Simulation summary

When alpha-PtTi is calculated with HSE06, the formation energy is -1.04 eV/atom.
Measurements on CsCl (Pm-3m) find a volume of 35.04 Å³/atom (diffraction). We ran HSEsol on B2 caesium chloride and found that its volume is 33.8 Å³/atom.
When Al2Fe3Si4 (Cmcm, no. 63) is calculated with rev-vdW-DF2, the magnetic moment is 0.00 μB/atom.
We ran revPBE on caesium bismuth bromide perovskite and found that its formation energy is -1.27 eV/atom.
Measurements on Ti3AlC2 (P63/mmc) find a = 3.07 Å (powder, X-ray diffraction). We ran BLYP on Ti3AlC2 (titanium aluminium carbide 312) (P6_3/mmc, no. 194) and found that its lattice constant a is 3.118 Å and its lattice constant c is 18.791 Å.
Experiment gives FeNi3 (Pm-3m) a C11 of 246 GPa (298 K) and a C12 of 153.8 GPa (rectangular parallelepiped resonance). When awaruite (FeNi3) is calculated with rev-vdW-DF2, the isotropic shear modulus is 99.7 GPa, the isotropic Young's modulus is 258 GPa, the isotropic Poisson's ratio is 0.292, the elastic constant C11 is 292 GPa, the elastic constant C12 is 164 GPa and the elastic constant C13 is 164 GPa.
We ran vdW-DF-cx on Ni3TeO6 (trinickel tellurate) (R3, no. 146) and found that its longitudinal speed of sound is 6.62 km/s, its transverse speed of sound is 3.39 km/s and its Debye temperature is 519 K.
We ran r²SCAN on scheelite-type CaMoO4 (I41/a) and found that its highest phonon at Γ with LO-TO splitting is 917 cm⁻¹.